DFT results

Nb2CCl2 (space group R-3m) was studied in r²SCAN+rVV10, where its computed electronic band gap equals 0.0 eV. In the lab, Nb2CCl2 (MXene) shows a band gap of 0 eV (a metal, no gap). MnNiAc2O6 (space group P4/mmm) was studied in r²SCAN+U, where its computed electronic band gap equals 0.0 eV. Within DD-r²SCANH with spin-orbit coupling, PbSiN2 (space group Pna21) is found to have a computed electronic band gap of 2.1 eV. Within r2SCAN, Cs2P4S11 (space group C2) is found to have a computed electronic band gap of 2.8 eV. Within r2SCAN, CsH4F5 (space group I41/a) is found to have a computed electronic band gap of 8.2 eV. vacancy-ordered layered perovskite Bi2Cs3Br9 was studied in HSE06, where its computed electronic band gap equals 3.1 eV. Experimentally, it has an optical gap of 2.46 eV (layered vacancy-ordered perovskite, powder, UV-vis reflectance). TaSrO2N (space group Ima2) was studied in HSE06, where its computed electronic band gap equals 2.4 eV. When TaSrO2N (perovskite, I4/mcm) is measured, the optical gap is 2.2 eV (diffuse reflectance). InZn2AgTe4 (space group I-42m) was studied in HSE06, where its computed electronic band gap equals 1.5 eV. Hf4Li3As5 (space group P-3m1) was studied in r2SCAN, where its computed electronic band gap equals 0.0 eV. Within HSE06, Fe2Mn3Se6 (space group C2) is found to have a computed electronic band gap of 1.3 eV. Within r²SCAN+rVV10, Tc2AcNaO6 (space group Cmcm) is found to have a computed electronic band gap of 1.3 eV. LiSiBO4 (space group R3) (start: r²SCAN) was studied in GW (G0W0@r²SCAN), where its computed electronic band gap equals 9.8 eV.